Calculated properties

Rh2Ni3(001) slab (space group Immm, orthorhombic), d_slab = 19.2 Å by DFT-PBEsol -> magnetization M 0.53 μB per atom
Ru2Co3 (space group C2/m), (100) surface, 7.2 Å film by DFT-r2SCAN -> magnetization M 1.69 μB per atom
VPt4S3Se7 (space group Cm, monoclinic), two-dimensional crystal, 1L by r²SCAN+D3(BJ) -> magnetization M 0.07 μB per atom
Ru2CoAg (space group P3m1, trigonal) by AM05 -> magnetization M 0.34 μB per atom
Fe3Co2Ni3 (space group P4mm), (110) surface, 6.9 Å film by DFT-PBEsol -> magnetization M 1.69 μB per atom
Co3AgCu2(11-20) slab (space group P3m1, trigonal), d_slab = 5.1 Å by optB88-vdW -> magnetization M 0.85 μB per atom
PdCrO4 (space group I41md, tetragonal) by MGGAC -> magnetization M 0.33 μB per atom
Co2Ni3Cu2(100) slab (space group I4mm, tetragonal), d_slab = 6.1 Å by DFT-r2SCAN -> magnetization M 0.88 μB per atom
Gd2ZrO5 (space group Cmcm, orthorhombic) by DFT-PBEsol -> magnetization M 1.75 μB per atom
IrRhCoCu(11-20) slab (space group P3m1, trigonal), d_slab = 4.0 Å by DFT-HSE06 -> magnetization M 0.80 μB per atom
Co3AuSn2 (space group P-3m1, trigonal) by PBEsol+SOC -> magnetization M 0.33 μB per atom
plutonium oxide chloride (PuOCl) (space group P4/nmm, tetragonal), (100) surface, d_slab = 9.8 Å by PBEsol+U+SOC (remark: doubtful: differences from other cells or methods may come from unequal k-meshes, smearings or other settings) -> magnetization M 1.54 μB per atom
hexagonal HoH3O3 by DFT-HSE06 -> magnetization M 0.57 μB per atom [experiment: saturation moment per atom = 1.086 μB (single crystal, along c, saturation magnetization in fields up to 14 kG)]
FeZn2(110) slab (space group I4/mmm, tetragonal), d_slab = 7.3 Å by DFT (LDA) -> magnetization M 0.81 μB per atom
Fe2CoNi5 (space group Cmmm) by mTASK -> magnetization M 1.46 μB per atom
MnPd10 (space group C2/m), (100) surface, 13.4 Å film by r²SCAN+rVV10 -> magnetization M 0.67 μB per atom
MnSnSe4 (space group P-1, triclinic) by DFT-r2SCAN -> magnetization M 0.49 μB per atom
Cd4FeOTe3Se (space group P1, triclinic) by SCAN+rVV10 -> magnetization M 0.40 μB per atom
MnNiZn3Cd3 (space group Amm2, orthorhombic) by OFR2 -> magnetization M 0.42 μB per atom
delafossite silver nickel oxide (space group R-3m, rhombohedral) by DFT-PBEsol (remark: doubtful: it relaxed to a cell whose proportions differ from the given one's by over 8%) -> magnetization M 0.19 μB per atom
ScCo4Sb2 (space group P42/mnm), (100) surface, 7.3 Å film by DFT-r2SCAN -> magnetization M 0.99 μB per atom
FeCo4Ni(11-20) slab (space group P3m1, trigonal), d_slab = 7.4 Å by DFT-r2SCAN (remark: doubtful: the cells may differ in a second way, such as a distortion that only some of them made, so their differences needn't come from the stated change) -> magnetization M 1.89 μB per atom
FeCo5Al6(010) slab (space group Cmmm, orthorhombic), d_slab = 6.0 Å by DFT-PBEsol -> magnetization M 0.24 μB per atom
HfZrRuCo(110) slab (space group F-43m, cubic), d_slab = 6.7 Å by EV93 -> magnetization M 0.07 μB per atom
FeBi2HfO6(010) slab (space group P21/c, monoclinic), d_slab = 9.0 Å by r²SCAN+rVV10 -> magnetization M 0.40 μB per atom
Ti2Pt2In, (100)-oriented slab, ~7 Å thick, indexed on the ordered crystal's axes, outermost Pt replaced by Cu by DFT-r2SCAN -> magnetization M 0.23 μB per atom
Pd2NiAu (space group P4/mmm), (110) surface, 7.9 Å film by DFT-r2SCAN -> magnetization M 0.40 μB per atom
RbMgCrBr6 (space group P312, trigonal) by HISS -> magnetization M 0.33 μB per atom
FeCoNi (space group P4/mmm, tetragonal) by optPBE-vdW -> magnetization M 1.58 μB per atom [experiment: Fe0.333Co0.333Ni0.333 (alloy, Fm-3m): saturation moment per atom = 1.702 μB (5 K, SQUID magnetometry)]
Sr2Fe2OSe2F2(100) slab (space group I4/mmm, tetragonal), d_slab = 4.0 Å by DFT-PBEsol -> magnetization M 0.88 μB per atom
CdCo3O4 (space group Pm-3m, cubic) by DFT-PBEsol (remark: not the ground state) -> magnetization M 1.11 μB per atom
Cr2MnZnF8 (space group C2/m, monoclinic) by DFT-HSE06 (remark: not the ground state) -> magnetization M 1.08 μB per atom